formula, symmetry, system, functional, remark, result, measured
CsW2S6, Fd-3m, -, PBEsol, -, ΔEf -0.5 eV per atom, -
SmBCO (Ba2SmCu3O7), -, +1.2% (001) biaxial strain, MACE-MPA-0 (machine-learned potential), -, mean atomic volume 14 Å^3/atom, unstrained Ba2SmCu3O7 (Pmmm): volume = 13.57 Å³/atom (diffraction)
delafossite LaCuO2, R-3m, -, PBE, -, "density ρ 5.298 g cm⁻³; ⟨dNN⟩ 1.975 angstrom; a 3.866 angstrom; c-axis lattice parameter 17.03 angstrom; ⟨dNN⟩ (La site, 6-fold coordination) 2.456 angstrom", "a = 3.833, c = 17.092 Å (delafossite)"
ZrSSe, -, two-dimensional crystal, MACE-MPA-0 (machine-learned potential), -, min. optical phonon freq. at Γ (imag. as negative) 118.4 cm^-1, -
KBiZr2O6, Pmm2, "ε_[010] = +3.6%, uniaxial", rev-vdW-DF2, -, calculated minimum direct energy gap 3.121 eV, -
L12-ordered Fe3Au, -, -, PBEsol, doubtful, Fermi-surface average of vF 3.405 10⁵ m/s, -
CaCl2-type CaBr2, Pnnm, -, GW (G0W0 from PBE), -, calculated minimum direct energy gap 6.838 eV, -
GaS, -, "two-dimensional crystal, -1.6% uniaxial strain along the shortest lattice vector", PW91, -, calculated Eg 2.3 eV, -
GaAl2BN4, P3m1, -, PBE, -, effective mass of electrons 0.34 m_0, -
orthorhombic LaLuO3, -, -, PBE, -, a 6.008 angstrom; unit-cell edge length b 8.399 angstrom; c-axis lattice parameter 5.824 angstrom; density ρ 8.180 g cm⁻³; ⟨dNN⟩ 2.240 angstrom; distance from lutetium to the closest atom in its first coordination shell 2.198 angstrom, -
LaYNb2O8, C2, -, PBE, -, mean atomic volume 14 Å^3/atom, -
SrSc2TiO6, R32, -, LAK, -, calculated minimum direct energy gap 2.638 eV, -